Computed values

- CoLa2O6Rh (11-20) surface [#148], 8.4 Å thick film: GGA-PBEsol (remark: doubtful) electron work function 4.81 eV
- Y2TeS [R3m], (11-20) surface, 9.9 Å film: HSE electron work function 3.17 eV
- La6ZnIn [I4/mmm], (100) surface, 7.9 Å film: HSE density of states within about 0.2 eV of the Fermi energy 0.850 states/eV per atom
- La2OSe2 [#36]: r2SCAN+rVV10 volume per atom 25.0 Å³ per atom
- BaNiCu2 [R3m], (11-20) surface, 10.4 Å film: SevenNet-0 (machine-learned potential) γ_surf 0.78 J/m^2
- InN6Sc2Y3 [#164]: r²SCAN a-axis length 3.353 angstrom, c lattice constant 16.28 angstrom
- GaNi7P2 (100) surface [#139], 5.4 Å thick film: r²SCAN density of states within about 0.2 eV of the Fermi energy 0.569 states/eV per atom
- orthorhombic Al6Mn: r²SCAN a-axis length 7.478 angstrom, cell length b 6.399 angstrom, c lattice constant 8.743 angstrom [observed: a = 7.552, b = 6.498, c = 8.87 Å (on the paper's own axes)]
- KScSe2, (11-20)-oriented slab, thickness: approx. 14 Å, indexing: ordered cell, substitution: Cs for outermost K: DFT-LDA ionization potential (IP) 3.64 eV
- Pd5Zn [P-62m]: PET-MAD-S 1.6 (machine-learned potential) incompressibility 164 GPa
- AuCa2Pt (010) surface [#38], 7.8 Å thick film: GGA-PBEsol γ_surf 0.94 J/m^2
- GaIn8Pt3 [#221]: r2SCAN-L density of states within about 0.4 eV of the Fermi energy 0.337 states/eV per atom
- Al6FeGa2 (10-10) surface [#189], 6.1 Å thick film: WC net magnetic moment μ 0.10 μB per atom
- ordered Ga0.2In0.8As0.1P0.3Sb0.6 [#6]: HSE12 (remark: doubtful: it includes the strain energy of another functional's geometry) alloy formation enthalpy from the R3m parent compounds GaIn4As2Sb3 and GaIn4P2Sb3 0.230 meV per atom
- CsI3Zn (110) surface [#12], 8.2 Å thick film: HSE mean nearest-neighbor separation 2.852 angstrom, slab thickness between the outermost nuclei 7.132 angstrom, closest atom–atom distance 2.540 angstrom
- CoNiTiZn (110) surface [#216], 10.2 Å thick film: HSE (remark: doubtful: it includes the strain energy of another functional's geometry) γ_surf 2.00 J/m^2